Simulation summary

LDA+U run on ReMoO6 (P2_1/m, no. 11) finished: computed VBM–CBM gap = 0.00 eV
SCAN run on ZrPt7Si8 (Pm, no. 6) (remark: doubtful: it includes the strain energy of another functional's geometry) finished: E_f = -0.76 eV per atom
BLYP run on BaPbZr2O6 (Amm2, no. 38) finished: computed VBM–CBM gap = 3.28 eV
DFT-PBE run on Cs2PdI2F4 (C2/m, no. 12), +1% uniaxial strain along [010] finished: a-axis length = 10.90 Å, b-axis length = 7.451 Å, lattice constant c = 8.833 Å, theoretical density = 4.024 g/cm³, average nearest-neighbor distance ⟨dNN⟩ = 2.412 Å, min. Pd–1NN distance = 1.984 Å
GFN1-xTB (tight binding) run on InGaN2 (P3m1, no. 156), -1.2% uniaxial strain along [0001] finished: V/N = 14.9 Å3/atom
MACE-MPA-0 (machine-learned potential) run on Ca2GaSbO6 (P4/mmm) (remark: doubtful: the cell is unstable against strain in DFT) finished: elastic stiffness c11 = 311.7 GPa, elastic stiffness c12 = 89.44 GPa, elastic stiffness c13 = 89.72 GPa, elastic stiffness c33 = 240.4 GPa, elastic stiffness c44 = -26.45 GPa
DFT-PBE run on Zn2Hg2S3Se (Pmm2, no. 25), -0.8% uniaxial strain along [100] finished: a-axis length = 4.044 Å, b-axis length = 8.103 Å, lattice constant c = 5.895 Å, theoretical density = 6.079 g/cm³, average nearest-neighbor distance ⟨dNN⟩ = 2.446 Å, min. Se–1NN distance = 2.471 Å
DFT-HSE06 run on RuFeTe4 (P2/m, no. 10), +2% uniaxial strain along [010] finished: computed Eg^dir = 1.630 eV
DFT-r2SCAN run on PtCu2Al3 (P4/mmm, no. 123) finished: density of electronic states g(E) within roughly 0.2 eV on either side of the Fermi level = 0.249 states/eV per atom
DFT (LDA) run on CsSb2Se6 (Fd-3m, no. 227), at 4.5 GPa finished: density of electronic states g(E) within roughly 0.4 eV on either side of the Fermi level = 0.478 states/eV per atom
DFT-PBE run on Tb3NiGe2 (Pnma, no. 62) finished: a-axis length = 11.44 Å, b-axis length = 4.177 Å, lattice constant c = 11.36 Å
DFT-r2SCAN run on rock-salt silver fluoride (Fm-3m, no. 225) finished: V/N = 14.9 Å3/atom [experiment: volume = 14.89 Å³/atom (diffraction)]
DFT-PBEsol run on 6H-silicon carbide (P6_3mc, no. 186), +1% biaxial strain in the (0001) plane finished: a-axis length = 3.111 Å, lattice constant c = 15.08 Å, theoretical density = 3.159 g/cm³, average nearest-neighbor distance ⟨dNN⟩ = 1.893 Å, min. C–1NN distance = 1.891 Å, distance from carbon to the furthest atom in its first coordination sphere = 1.902 Å [experiment: unstrained SiC (α (6H), P63mc): density = 3.2 g/cm³; unstrained SiC (α, P63mc): a = 3.08, c = 15.1 Å (298 K)]
DFT-PBEsol run on La3ScO6 (Cm, no. 8), on the lattice of La3YO6 (remark: doubtful) finished: harmonic average of the effective mass of holes over crystal directions = 3.284 m_e
PBEsol+D3 run on monoclinic indium monoselenide, at 0.5 GPa (remark: doubtful: this method may have relaxed the cell to another structure than the given one) finished: V/N = 23.9 Å3/atom
DFT-PBEsol run on B2 BeCo finished: total magnetic moment per atom = 0.19 μB per atom
PET-OMat-S (machine-learned potential) run on LaNiSnH2 (P6_3/mmc, no. 194), -3% uniaxial strain along [0001] finished: V/N = 14.5 Å3/atom
DFT-r2SCAN run on delta-tungsten mononitride (P-6m2, no. 187), +3.6% uniaxial strain along [1-100] finished: V/N = 10.4 Å3/atom [experiment: unstrained WN (P-6m2): volume = 10.23 Å³/atom (diffraction)]
DFT-PBE run on TiTaGe2Si2 (C2, no. 5) finished: V/N = 15.3 Å3/atom
MACE-MPA-0 (machine-learned potential) run on Cd7S5Se2 (R3m), -4.5% biaxial strain in the (0001) plane finished: V/N = 25.9 Å3/atom
PBE0 run on Sn2GeSi (R3m, no. 160), +2.4% biaxial strain in the (0001) plane finished: computed Eg^dir = 0.682 eV
DFT-PBEsol run on Nb6InPb (Pm-3, no. 200) finished: density of electronic states g(E) within roughly 0.2 eV on either side of the Fermi level = 1.476 states/eV per atom
LAK run on Ge3Si (P3m1, no. 156) finished: V/N = 23.2 Å3/atom
DFT-PBEsol run on rock-salt CsF (Fm-3m), +1.5% biaxial strain in the (001) plane finished: total (electronic + ionic) dielectric constant = 10.5 [experiment: unstrained CsF (NaCl structure, Fm-3m): static permittivity = 8.08 (300 K)]